Lattice constant c: theory against experiment

GaGeTe (R-3m)
- measured: 34.65 Å (rhombohedral)
- measured: 34.734 Å (alpha, trigonal layered, 300 K, powder XRD)
- calculated, PBE+D3(BJ): 34.6 Å
- calculated, r2SCAN+D3(BJ): 35.05 Å

K2Sb2Al2O7 (P-3m1)
- measured: 8.045 Å (293 K, diffraction)
- calculated, r2SCAN meta-GGA: 8.047 Å
- calculated, DFT (PBEsol): 8.07 Å

K4BeP2 (R-3m)
- measured: 25.132 Å
- calculated, HSE06 hybrid DFT: 25.17 Å
- calculated, DFT (PBE): 25.28 Å
- calculated, DFT (PBEsol): 25.01 Å

LiFeP (P4/nmm)
- measured: 6.031 Å (anti-PbFCl structure)
- measured: 6.045 Å (tetragonal Cu2Sb type, powder X-ray diffraction)
- measured: 6.041 Å (single crystal)
- calculated, DFT (PBEsol): 5.864 Å
- calculated, r2SCAN meta-GGA: 5.837 Å
- calculated, DFT (PBE): 5.862 Å